DFT results

When NiPtK₄H₄ [P4/mmm] (uniaxial strain ∥ [110]: -2%) is calculated with MACE-MPA-0+D3(BJ) (machine-learned potential), the strain energy is 0.859 meV atom⁻¹ and the longitudinal stress in uniaxial tension (+) or compression (−) is -0.699 GPa. When PdCuNa₄F₈ [P1̄] (-1.2% equibiaxial strain in (001)) is calculated with r²SCAN, the largest on-site spin moment is 0.765 μ_B, the strain energy is 0.916 meV atom⁻¹ and the mean in-plane stress (negative in compression) is -1.001 GPa. When a 2D sheet of SnGeSb₄Se₄Te₄ is calculated with HSE06@PBE (remark: doubtful: the step to a band edge, which was taken from another method's bands, may not hold here), the calculated band-gap energy is 0.28 eV. When AuIn₂Sb [F4̄3m] (in the unit cell of Li₂AuSb) is calculated with r²SCAN, the average distance from each atom to its closest neighbor is 2.834 Å and the mean distance d_avg of the 8 nearest atoms from the In site is 2.834 Å. We ran SevenNet-l3i5 (machine-learned potential) on HfGeSi4N8 [Pm] (+2.4% biaxial strain in the (001) plane) and found that its V/N is 12.3 Å3/atom. When TaMoS4 [P-6m2] (+3% biaxial strain in the (0001) plane) is calculated with PBE, the DOS near EF (about ±0.2 eV) is 0.411 states/eV per atom. We ran r²SCAN on Mg₃PbS₄ [R3m] (pressure: 3 GPa) and found that its calculated band-gap energy is 1.68 eV. We ran PBEsol on thiospinel Ni₂CoS₄ (pressure: 12 GPa) and found that its unit-cell parameter a is 9.026 Å, its mass density is 5.503 g/cm^3, its average distance from each atom to its closest neighbor is 2.092 Å, its shortest Co–neighbor distance in the first coordination shell is 2.047 Å, its longest Co bond length in the first coordination shell is 2.047 Å and its volumetric strain is -6.812 %. In experiments on Ni2CoS4 (Fd-3m) at ambient pressure, a = 9.424 Å (X-ray and neutron powder diffraction). We ran PBE on MgNaHBr₂ [Pmmm] (pressure: 2 GPa) and found that its V/N is 20.8 Å3/atom. We ran PBEsol on InAsO₄ [P3₁21] and found that its V/N is 15.1 Å3/atom. We ran SCAN on TiHfO₄ [I4̄m2] (+1% equibiaxial strain in (110)) and found that its effective mass of electrons is 0.83 m_0. When TiMnO₂Br₂ [Pmm2] is calculated with r²SCAN (remark: doubtful: the gap is so narrow that the bands may be inverted), the effective mass of electrons is 0.93 m_0. When CuAgCeGe₂ [I4̄m2] (-1% equibiaxial strain in (001)) is calculated with PBE, the unit-cell parameter a is 4.203 Å, the unit-cell edge length c is 10.80 Å, the mass density is 7.949 g/cm^3, the average distance from each atom to its closest neighbor is 2.658 Å, the shortest Ge–neighbor distance in the first coordination shell is 2.475 Å and the longest Ge bond length in the first coordination shell is 2.561 Å. We ran PBEsol on NiCoSi₂ [P2₁] (uniaxial strain ∥ [100]: -2%) and found that its longest Ni bond length in the first coordination shell is 2.745 Å and its mean transverse strain ε_trans is 0.660 %. When NiAlCo [P3m1] is calculated with PBE, the magnetic moment per atom is 0.45 μB/atom. We ran MACE-MPA-0 (machine-learned potential) on ZnCoO₃ [R3̄] (uniaxial strain ∥ [0001]: -0.5%) and found that its V/N is 9.7 Å3/atom. We ran GLLB-SC on SnSi₅C₆ [C2] (pressure: 10 GPa) and found that its calculated smallest valence-to-conduction band gap at the same k-point is 2.634 eV. When AuNa₂P [Cmcm] (uniaxial strain ∥ [001]: -0.5%) is calculated with PET-MAD-S 1.6 (machine-learned potential), the lowest zone-centre optic mode frequency (negative when imaginary) is 56.09 cm-1. When monoclinic Na₂CO₃ is calculated with PBE+D3, the effective mass of electrons is 0.62 m_0. We ran rev-vdW-DF2 on LuLaB₆C₆ [R3m] (remark: doubtful: it includes the strain energy of another functional's geometry) and found that its formation energy per atom is -0.07 eV/atom. We ran PBE on NbHfO₄ [P2₁] (remark: doubtful) and found that its DOS near EF (about ±0.4 eV) is 0.412 states/eV per atom. When AgLiCl₂ [R3̄m] is calculated with SevenNet-0 (machine-learned potential), the V/N is 23.5 Å3/atom. When Au₃LaBa₂O₆ [P4/mmm] is calculated with r²SCAN+rVV10, the calculated band-gap energy is 0.00 eV. We ran PET-OMAD-S (machine-learned potential) on NiWSi [Amm2] and found that its V/N is 12.2 Å3/atom.